Computed values

At the optB88-vdW level, InGa$_6$P$_7$ (R3m) shows a calculated bandgap of 0.77 eV.
According to rSCAN, Zn$_2$MgO$_3$ (P$\bar{3}$m1) has a calculated E$_g$^dir of 2.579 eV. Experimentally, Zn2MgO3 (alloy, P63mc) has a band gap of 3.99 eV (film, optical transmission).